Calculated properties

Crystal & Symmetry & Case & Functional & Remark & Volume [Å³/atom] & measured \\
\hline
cubic spinel ZnGa2O4 & - & +2.4% uniaxial strain along [111] & GGA-PBEsol & - & 10.5 & - \\
Ga3NPAs & No. 8 & - & PET-MAD-S 1.6 (machine-learned potential) & - & 17.6 & - \\
SnSiO4 & No. 65 & -1.5% biaxial strain in the (001) plane & PW91 & - & 10.0 & - \\
β-PbO2 & - & -3% uniaxial strain along [001] & GGA-PBEsol & - & 14.0 & unstrained PbO2 (P42/mnm): volume 13.88 Å³/atom (diffraction) \\
K2Co3Ge5O14 & P-1 & - & PBE+U & - & 13.9 & - \\
SnGe2SiO8 & Cmm2 & - & SevenNet-0+D3(BJ) (machine-learned potential) & - & 9.8 & - \\
Cd2SSe & No. 115 & +3% biaxial strain in the (110) plane & Stillinger-Weber (force field) & - & 27.2 & - \\
TaNb3P4 & P1 & C2 order & GGA-PBEsol & - & 15.5 & - \\
rock-salt AgBr & Fm-3m & +1% biaxial strain in the (111) plane & GGA-PBEsol & - & 22.9 & unstrained AgBr (Fm-3m): volume 24.04 Å³/atom (diffraction) \\
4H-Si & No. 194 & - & LAK & - & 20.4 & Si (Fd-3m): volume 20.02 Å³/atom (298 K, diffraction) \\
Si4GeSn3 & No. 160 & +0.8% biaxial strain in the (0001) plane & GGA-PBEsol & - & 25.6 & - \\
CuSbTe2 & No. 156 & - & LDA & - & 29.7 & - \\
MnB2 (manganese boride) & No. 191 & - & GGA-PBEsol & - & 7.4 & volume 7.93 Å³/atom (diffraction) \\
hexagonal BN & - & at 1.5 GPa & rev-vdW-DF2 & - & 8.6 & BN (P63/mmc) at ambient pressure: volume 9.04 Å³/atom (diffraction) \\
Mn2FeNi & P4mm & +1.5% uniaxial strain along [100] & GGA-PBEsol & doubtful & 10.6 & - \\
Ce3ZrO8 (cerium zirconium oxide) & No. 12 & - & GGA-PBEsol & - & 12.5 & - \\